{"compound": "tetragonal PdAuCu2In8", "space_group": "I4/mmm", "method": "r2SCAN", "volume per atom [Å3/atom]": 21.7}
{"compound": "trigonal BaCdAu2As2", "space_group": "P-3m1", "method": "PET-OMat-S (machine-learned potential)", "volume per atom [Å3/atom]": 24.1}
{"compound": "rhombohedral Sb2Te3", "method": "HSE06+D3", "volume per atom [Å3/atom]": 32.1, "experimental value": "volume = 31.24 Å³/atom (diffraction)"}
{"compound": "TaNbRu2Cu4", "space_group": "Pmm2", "system": "+2% uniaxial strain along [001]", "method": "PET-OMAD-S (machine-learned potential)", "volume per atom [Å3/atom]": 13.5}
{"compound": "Zr2N2O", "space_group": "C2/m", "method": "PBEsol", "volume per atom [Å3/atom]": 11.9}
{"compound": "Sr2AlBiO6", "space_group": "I4/m", "method": "r2SCAN", "volume per atom [Å3/atom]": 12.6}
{"compound": "ZnAl2SnN4", "space_group": "Pm", "system": "Pm order with 62% unlike pairs", "method": "r²SCAN+D3(BJ)", "volume per atom [Å3/atom]": 11.8}
{"compound": "monoclinic La2V2C3", "space_group": "C2/m", "method": "PET-OMat-S (machine-learned potential)", "volume per atom [Å3/atom]": 16.2}